How well do first-principles methods describe C10H5BrCl2N2 (P21)?

Volume. In the lab it is 13.20 Å³/atom (110 K, diffraction). Calculations give 12.8 Å³/atom with r²SCAN+rVV10.